According to PET-OMAD-S (machine-learned potential), Na₅Cl₃I₂ [C2/m, monoclinic] (-0.5% biaxial strain in the (001) plane) has an atomic volume of 26.2 Å3/atom.
According to r2SCAN, Sn₂Os₂Ho [I4/mmm, tetragonal] (at 1 GPa) has a magnetic moment per atom of 0.77 μB/atom.
According to rigid-ion Morse (force field), ZnMgO₂ [P4/mmm, tetragonal] (+3% uniaxial strain along [110]) has an atomic volume of 9.4 Å3/atom.
According to PBE, HgMn₂Ge [Pmmm, orthorhombic] (remark: without LO-TO splitting) has a maximum zone-center phonon frequency (no LO-TO splitting) of 219 1/cm.
At the r2SCAN level, Sn₃Co₃Si [Cm, monoclinic] (+2% biaxial strain in the (001) plane) shows a unit cell dimension a of 12.42 Å, a cell parameter along the b axis of 3.874 Å, a c lattice constant of 5.242 Å, a density of 7.904 g/cm3, a ⟨d_NN⟩ of 2.418 Å and a shortest center-to-vertex distance in the Co coordination polyhedron of 2.267 Å.
At the PBE level, carbon (C) [Fd3̄m, cubic] (-1% biaxial strain in the (001) plane) (remark: without LO-TO splitting) shows a maximum zone-center phonon frequency (no LO-TO splitting) of 1316 1/cm. As measured, unstrained C (diamond, Fd-3m) has a highest zone-centre phonon of 1333 cm⁻¹ (single crystal, confocal micro-Raman).
At the r2SCAN level, VTiW₂O₈ [Pmmm, orthorhombic] (remark: doubtful) shows an atomic volume of 10.6 Å3/atom.
According to PBE+D3(BJ), GaIn₃Se₄ [P3m1, trigonal] (+1% uniaxial strain along [11-20]) has an atomic volume of 28.4 Å3/atom.
At the SevenNet-0 (machine-learned potential) level, NbZrSi₄ [C2/m, monoclinic] (remark: without LO-TO splitting) shows a maximum zone-center phonon frequency (no LO-TO splitting) of 382 1/cm.
At the WC level, GaInPAs [R3m, rhombohedral] (-0.75% biaxial strain in the (0001) plane) (remark: doubtful: the gap is so narrow that the bands may be crossed or inverted) shows a calculated direct band gap of 0.106 eV.
At the PET-OMAD-S (machine-learned potential) level, Al₃TiC₃ [P6₃/mmc, hexagonal] (remark: without LO-TO splitting) shows a maximum zone-center phonon frequency (no LO-TO splitting) of 841 1/cm.
According to SCAN, Ba-122 (Ba122) (remark: doubtful) has a calculated bandgap energy of 0.00 eV. Experimentally, BaFe2As2 (phase not stated) has a band gap of 0 eV (a metal, no gap).